We ran DFT (r2SCAN) on tetragonal CdZnO2 (P-4m2) (remark: without LO-TO splitting) and found that its highest phonon wavenumber at q = 0 (without LO–TO splitting) is 510 cm^-1.
When tetragonal HfZrSi2O8 (I-4m2) is calculated with DFT (r2SCAN) (remark: without LO-TO splitting), the highest phonon wavenumber at q = 0 (without LO–TO splitting) is 1018 cm^-1. In the lab, HfZrSi2O8 (alloy, I41/amd) shows a highest zone-centre phonon of 1014 cm⁻¹ (Raman spectroscopy).
We ran DFT (r2SCAN) on monoclinic Cu2TeS3 (Cc) (remark: without LO-TO splitting) and found that its highest phonon wavenumber at q = 0 (without LO–TO splitting) is 339 cm^-1.
We ran r2SCAN+U+rVV10 on Rb2MnCl6 (Fm-3m) (remark: without LO-TO splitting) and found that its highest phonon wavenumber at q = 0 (without LO–TO splitting) is 349 cm^-1.